DFT results

Crystal, Space group, Case, measured, Method, Remark, Result
LuTeSe2O, P4/nmm, -, -, HSE06, -, electronic density of states near the Fermi level (within about 0.2 eV) 0.105 states/eV per atom
tetragonal CuAuPt4Co2, #99, -3% biaxial strain in the (110) plane, -, r2SCAN, -, electronic density of states near the Fermi level (within about 0.2 eV) 0.712 states/eV per atom; DOS spin polarization near E_F -52.22 %; largest atomic spin magnetic moment 2.245 Bohr magnetons; E_strain 17.00 meV per atom; mean in-plane stress σ_∥ (positive = tensile) -7.010 GPa
trigonal AlIn2NAs2, #164, -, -, revTPSS, -, electronic density of states near the Fermi level (within about 0.2 eV) 0.342 states/eV per atom
Ca2CrO4, I4/mmm, -, -, r2SCAN+SOC, -, electronic density of states near the Fermi level (within about 0.2 eV) 0.353 states/eV per atom; largest atomic spin magnetic moment 1.942 Bohr magnetons; maximum magnitude of the site-projected orbital moment 0.030 Bohr magnetons
tetragonal Au4NbCd3, #123, -, -, mTASK, -, electronic density of states near the Fermi level (within about 0.2 eV) 0.354 states/eV per atom
tetragonal Pd6ReMg, #107, -, -, BEEF-vdW, -, electronic density of states near the Fermi level (within about 0.2 eV) 0.828 states/eV per atom
orthorhombic Ga2Te3, #42, -, -, TASK, -, electronic density of states near the Fermi level (within about 0.2 eV) 0.375 states/eV per atom
trigonal Zn2Rh3As, #164, on the lattice of Rh3Zn2Sb, -, HSE06, -, electronic density of states near the Fermi level (within about 0.2 eV) 0.232 states/eV per atom
inverse perovskite InLa3N, -, "+4.5% biaxial strain in the (001) plane, other dimensions held", -, PBEsol, -, electronic density of states near the Fermi level (within about 0.2 eV) 0.545 states/eV per atom; E_strain 50.91 meV per atom; mean in-plane stress σ_∥ (positive = tensile) 6.302 GPa
YRu3Ni2, P6/mmm, -, -, r2SCAN, -, electronic density of states near the Fermi level (within about 0.2 eV) 0.988 states/eV per atom
orthorhombic In3Ti2Hf3, #71, +3.6% shear strain between [001] and [100], -, HSEsol+SOC, -, electronic density of states near the Fermi level (within about 0.2 eV) 0.533 states/eV per atom
Zr3PbC, Cmcm, +1.6% biaxial strain in the (010) plane, -, r2SCAN, -, electronic density of states near the Fermi level (within about 0.2 eV) 0.502 states/eV per atom; E_strain 5.662 meV per atom; mean in-plane stress σ_∥ (positive = tensile) 2.884 GPa
D022 VAl3, I4/mmm, +2% biaxial strain in the (110) plane, -, r2SCAN, -, electronic density of states near the Fermi level (within about 0.2 eV) 0.220 states/eV per atom; mean carrier speed at the Fermi energy 2.029 10⁵ m/s; E_strain 11.74 meV per atom; mean in-plane stress σ_∥ (positive = tensile) 6.320 GPa
Zn2Cd2S2TeSe, P4/mmm, -, -, HSE06, -, electronic density of states near the Fermi level (within about 0.2 eV) 0.096 states/eV per atom
tetragonal AuHfGeSi, #129, -, -, HSE06, -, electronic density of states near the Fermi level (within about 0.2 eV) 0.326 states/eV per atom
tetragonal Co4CuV5, #123, -, -, AM05, -, electronic density of states near the Fermi level (within about 0.2 eV) 1.155 states/eV per atom
tetragonal Al2Cu4Ru, #107, -, -, optB86b-vdW, -, electronic density of states near the Fermi level (within about 0.2 eV) 0.756 states/eV per atom
trigonal Ni3Co4Ag, #156, -1.5% biaxial strain in the (0001) plane, -, HSEsol, "doubtful: the run may have ended in a false, metastable or unconverged electronic or spin state", electronic density of states near the Fermi level (within about 0.2 eV) 0.267 states/eV per atom; DOS spin polarization near E_F -22.31 %; largest atomic spin magnetic moment 2.141 Bohr magnetons
tetragonal Ru3WAl2Ti2, #99, -, -, rev-vdW-DF2, -, electronic density of states near the Fermi level (within about 0.2 eV) 0.677 states/eV per atom
Mn2AlB2 MAB phase, Cmmm, -, "ordered moment 0.71 μB (for Mn, 1.6 K, neutron powder diffraction)", HSE06, -, electronic density of states near the Fermi level (within about 0.2 eV) 0.102 states/eV per atom; DOS spin polarization near E_F 99.25 %; largest atomic spin magnetic moment 0.625 Bohr magnetons
orthorhombic Zn2CuBa, #63, -, -, r2SCAN, -, electronic density of states near the Fermi level (within about 0.2 eV) 0.458 states/eV per atom
tetragonal Al2Co3Zr, #123, -, -, PBEsol, -, electronic density of states near the Fermi level (within about 0.2 eV) 0.612 states/eV per atom; Hill shear modulus 83.33 GPa; Young's modulus (Voigt–Reuss–Hill average) 216.4 GPa; second-order elastic constant C11 297.4 GPa; second-order elastic constant C12 93.39 GPa; second-order elastic constant C13 136.9 GPa
hexagonal Ag3Pt, #194, started as P63/mmc, -, WC, -, electronic density of states near the Fermi level (within about 0.2 eV) 0.301 states/eV per atom
orthorhombic CoMg2Ca, #63, -, -, vdW-DF2, -, electronic density of states near the Fermi level (within about 0.2 eV) 0.706 states/eV per atom
orthorhombic BiTaTi2Zr4, #38, -, -, r2SCAN, -, electronic density of states near the Fermi level (within about 0.2 eV) 1.131 states/eV per atom
tetragonal Ni3Pt4Cu, #139, -, -, r2SCAN+rVV10, -, electronic density of states near the Fermi level (within about 0.2 eV) 0.826 states/eV per atom; DOS spin polarization near E_F -55.84 %; largest atomic spin magnetic moment 1.004 Bohr magnetons
MgScPt4Si2, Amm2, -, -, HSE06, -, electronic density of states near the Fermi level (within about 0.2 eV) 0.227 states/eV per atom
Mo2WNi3AlGe2, Pm, -, -, PBEsol, -, electronic density of states near the Fermi level (within about 0.2 eV) 0.892 states/eV per atom
FeGaSn, Pmmm, -, -, r2SCAN, not the ground state; doubtful, electronic density of states near the Fermi level (within about 0.2 eV) 0.690 states/eV per atom; mean carrier speed at the Fermi energy 4.373 10⁵ m/s
monoclinic VTiZrS6, #8, -, -, r2SCAN+D3(BJ), -, electronic density of states near the Fermi level (within about 0.2 eV) 0.205 states/eV per atom; DOS spin polarization near E_F 90.32 %; largest atomic spin magnetic moment 1.070 Bohr magnetons
orthorhombic Al4Pt2WTi, #25, -, -, LDA, -, electronic density of states near the Fermi level (within about 0.2 eV) 0.530 states/eV per atom
hexagonal ZnCaSi, #194, "-2.25% biaxial strain in the (0001) plane, other dimensions held", -, HSE06, -, electronic density of states near the Fermi level (within about 0.2 eV) 0.132 states/eV per atom